| compound | space group | case | functional | remark | calculated bandgap energy [eV] | experiment |
|---|---|---|---|---|---|---|
| defect chalcopyrite HgIn2Te4 | - | - | HSE06 | - | 1.31 | band gap = 0.86 eV |
| Cr2 O4 Zn1 | Fd-3m | structure optimized with r2SCAN+U | HISS | - | 5.90 | - |
| Ca3Al2Si3O12 | Ia-3d | - | HSEsol | - | 7.12 | - |
| KSb5S8 | Pc | on the r2SCAN+rVV10 structure | G₀W₀@r2SCAN | - | 2.36 | optical gap = 1.82 eV (crystalline) |
| skutterudite IrSb3 | - | using the r²SCAN-relaxed structure | HSE06 | - | 0.68 | - |
| zircon (ZrSiO4) | - | using the r²SCAN-relaxed structure | G₀W₀@r2SCAN | - | 7.26 | band gap = 6.5 eV (body-centred tetragonal, approximate experimental value) |
| high-temperature Ru2Ge3 | - | using the r²SCAN-relaxed structure | DD-r2SCANH with spin-orbit coupling | - | 0.63 | band gap = 0.34 eV (tetragonal high-temperature phase, high-temperature phase, gap derived from resistivity, resistivity vs temperature) |
| perovskite BaZrS3 | - | - | HSE06+D3 | - | 1.76 | band gap = 1.81 eV (distorted perovskite, ceramic, 300 K, photoluminescence) |
| gamma(H)-Bi2MoO6 | - | - | HSE06, corrected for spin-orbit coupling | - | 3.86 | Bi2MoO6 (Pca21): optical gap = 2.66 eV (powder, microspheres, Tauc plot) |
| Cu1 Ga3 K2 Se6 | C2/c | - | HSE06 | - | 2.30 | - |
| zircon-type LuVO4 | I41/amd | using the r²SCAN-relaxed structure | r2SCAN0 | - | 5.53 | band gap = 3.79 eV (normal-incidence reflectance maximum) |
| ferroelectric Sn2P2S6 | - | - | HSE06 | it relaxed far from the starting structure | 2.93 | - |